compound, space group, system, experiment, method, remark, mean atomic volume [A^3/atom]
rutile germania, P4₂/mnm, -, volume = 9.20 Å³/atom (diffraction), DFT-LDA, -, 9.2
tetragonal nickel copper nitride (Ni₂Cu₂N), P4/mmm, -, -, SevenNet-0 (machine-learned potential), -, 10.7
CsCl-type YZn, -, -, volume = 22.90 Å³/atom (diffraction), PET-MAD-S 1.6 (machine-learned potential), -, 22.7
rhombohedral indium gallium aluminum phosphide (In₂GaAlP₄), R3m, -, -, DFT (PBE), -, 23.6
monoclinic ordered SnS₀.₅Te₀.₅, Cm, -2% uniaxial strain along [100], -, DFT (PBE), doubtful, 28.5
trigonal PtSeTe, P3m1, +2.4% uniaxial strain along [11-20], -, DFT (PBE), -, 24.2
trigonal cadmium mercury zinc sulfide (Cd₂HgZnS₄), P3m1, +1.6% biaxial strain in the (0001) plane, -, PET-OMAD-S (machine-learned potential), -, 23.9
Na2ClBr, R-3m, -, -, PBEsol+D3(BJ), -, 22.6
trigonal InAlPAs, P3m1, +0.5% biaxial strain in the (0001) plane, -, GFN1-xTB (tight binding), -, 23.9
zinc-blende GaBi, F-43m, -1% biaxial strain in the (110) plane, -, RPBE, -, 35.0
In2NiF4, I4/mmm, -, -, r2SCAN meta-GGA, not the ground state, 16.6
Ti3Fe4Al4, Immm, -, -, DFT (PBE), -, 14.1